Calculated properties

With HISS, we obtain for MgSc2HfO6 (space group R3) a calculated band gap Eg of 7.28 eV.
Calculations on stannite-type Cu₂CdGeTe₄ (in the Cu₂ZnGeTe₄ lattice) with HSE yield a calculated band gap Eg of 0.78 eV.
With HISS, we obtain for La4SnSe3 (space group I4/mmm) (+1.6% uniaxial strain along [100]) a calculated band gap Eg of 0.00 eV.
Calculations on TiMnRu₂ (space group P4/mmm, #123) with HSE yield a calculated band gap Eg of 0.00 eV.
Calculations on strontium orthoplumbate (Sr₂PbO₄) (space group Cmce, #64) with HSE yield a calculated band gap Eg of 2.61 eV. Experimentally, Sr2PbO4 (Pbam) has an optical gap of 1.75 eV (roughly, at room temperature, by diffuse reflectance, on a powder).
With DD-PBE0, we obtain for NiAs-type magnesium selenide a calculated band gap Eg of 3.51 eV. Experimentally, MgSe (zinc blende, F-43m) has a band gap of 4.05 eV (300 K).
With HSE, we obtain for Mg₂ScAg (space group P4/mmm, #123) a calculated band gap Eg of 0.00 eV.
With DFT-LDA, we obtain for InAlGaAs₂P (space group Cm, #8) a calculated band gap Eg of 0.31 eV.